Simulation summary

According to hybrid DFT (HSE06), monoclinic ordered Si0.5Ge0.5 (#4) (4 + 4 superlattice) has a strong-absorption onset (α = 10 μm⁻¹) of 1.848 eV, a power reflection coefficient at 589 nm of 50.16 %, a refractive index at 589 nm of 5.712, an extinction coefficient at 589 nm of 0.892, a refractive index at 193 nm of 1.056 and an extinction coefficient at 193 nm of 2.881.
According to DFT (LDA), tetragonal C2CuRb (#131) has a harmonic mean of the directional hole effective masses of 0.979 m_e and a median of the optical transition energies of 4.098 eV.
At the DFT-PBEsol level, trigonal ordered RhAl0.5Ga0.5 (#164) (3 + 3 superlattice) shows a calculated E_g of 0.00 eV.
According to DFT-PBEsol, orthorhombic ordered LaZr0.5Ti0.5Si0.5Ge0.5 (#16) (2 + 2 superlattice) has a calculated E_g of 0.00 eV.
At the r2SCAN-L level, orthorhombic BCSi2Zr6 (#38) (2 + 2 superlattice) shows a density of states within about 0.4 eV of the Fermi energy of 0.690 states/eV per atom.
According to revM11, SnSeS (P3m1) (4 + 4 superlattice) has a calculated E_g of 5.42 eV. In the lab, SnSeS (alloy, P-3m1) shows a band gap of 1.59 eV (nanostructure, diffuse reflectance).
At the PET-MAD-S 1.6 (machine-learned potential) level, trigonal CaS3Sn2 (#164) shows a cell volume per atom of 24.5 Å³ per atom.
According to HISS+SOC, trigonal AlSnTi6 (#164) (2 + 2 superlattice) has a density of states within about 0.4 eV of the Fermi energy of 0.579 states/eV per atom.
According to SevenNet-l3i5 (machine-learned potential), IrNi4 (I4/m) has a formation energy from the elements of -0.02 eV atom⁻¹.
At the r2SCAN+rVV10 level, Y2PdAl (Amm2) shows a density of states within about 0.4 eV of the Fermi energy of 0.860 states/eV per atom.
At the DFT (r2SCAN) level, D022 VPd3 (I4/mmm) shows a net spin moment of 0.31 μB/atom.
At the PET-MAD-S 1.6 (machine-learned potential) level, tetragonal BiSbTa2Zr4 (#123) (1 + 1 superlattice) shows an arithmetic mean of the Voigt and Reuss shear moduli of 48.42 GPa, a Young's modulus (Voigt–Reuss–Hill average) of 126.1 GPa, an elastic stiffness c11 of 172.1 GPa, an elastic stiffness c12 of 83.45 GPa, an elastic stiffness c13 of 75.14 GPa and an elastic stiffness c33 of 150.6 GPa.
At the MACE-MPA-0 (machine-learned potential) level, tetragonal ordered Zr0.5Ti0.5PtNiCd (#115) (1 + 1 superlattice) shows a cell volume per atom of 16.2 Å³ per atom.
According to DFT-PBEsol, Cu3Au-type Ir3Ti has a density of states within about 0.4 eV of the Fermi energy of 0.705 states/eV per atom.
According to DFT-PBEsol, monoclinic As5P5Sb2 (#6) (1 + 1 superlattice) has a cell volume per atom of 20.8 Å³ per atom.
At the DFT (r2SCAN) level, tetragonal BCPt6Sr2 (#99) (1 + 1 superlattice) shows a formation energy from the elements of -0.49 eV atom⁻¹.
At the hybrid DFT (HSE06) level, tetragonal GeNb5RuSi (#115) (2 + 2 superlattice) shows a density of states within about 0.4 eV of the Fermi energy of 0.342 states/eV per atom.
According to r2SCAN+D3(BJ), rhombohedral ordered Zr0.5Ti0.5SeHBr (#160) (1 + 1 superlattice) has an electron effective mass m* of 1.73 m_e.
At the PET-OMat-S (machine-learned potential) level, monoclinic C2Cr2MoTa (#6) shows a cell volume per atom of 11.6 Å³ per atom.
According to hybrid DFT (HSE06), tetragonal Al2Te3 (#109) has an electron effective mass m* of 0.39 m_e.
According to PET-MAD-S 1.6 (machine-learned potential), trigonal Au2In2Sb (#164) has a formation energy from the elements of -0.14 eV atom⁻¹.
At the hybrid DFT (HSE06) level, orthorhombic Al2Pt2Rh (#65) shows a calculated E_g of 0.00 eV.
At the DFT (r2SCAN) level, hexagonal GaIr4PbSn2 (#187) (2 + 2 superlattice) shows a calculated E_g of 0.00 eV.
At the MS-PBEl level, cubic CeS2 (#225) shows a strong-absorption onset (α = 10 μm⁻¹) of 1.232 eV, a power reflection coefficient at 589 nm of 34.77 %, a refractive index at 589 nm of 2.833, an extinction coefficient at 589 nm of 1.637, a refractive index at 193 nm of 2.746 and an extinction coefficient at 193 nm of 1.651.
At the hybrid DFT (HSE06) level, rhombohedral CsGdS2 (#166) shows a highest spin moment of any atom of 7.015 μB.
According to vdW-DF2, trigonal NaS2Sc (#156) has an electron effective mass m* of 1.02 m_e.
According to DFT-PBEsol, Ti4WRu3 (P4/mmm) has a cell volume per atom of 14.5 Å³ per atom.
At the r2SCAN+D3(BJ) level, a two-dimensional crystal of ordered GaTe0.5Se0.5 (two layers, turned 180°, Se over Ga) (remark: doubtful) shows an electron affinity (EA) of 3.66 eV.
According to SevenNet-l3i5 (machine-learned potential), tetragonal ordered Ba0.5Sr0.5AuP (#119) (1 + 1 superlattice) has a compression modulus of 52 GPa.
At the DFT (r2SCAN) level, trigonal NiO4Pt (#164) (3 + 3 superlattice) (remark: doubtful: it includes the strain energy of another functional's geometry) shows a formation energy from the elements of -0.62 eV atom⁻¹.
According to EAM (force field), orthorhombic Ag4Pd (#71) has a compression modulus of 108 GPa.
According to DFT-PBEsol, monoclinic HgIn4SSeTe (#10) (1 + 1 superlattice) has a cell volume per atom of 25.2 Å³ per atom.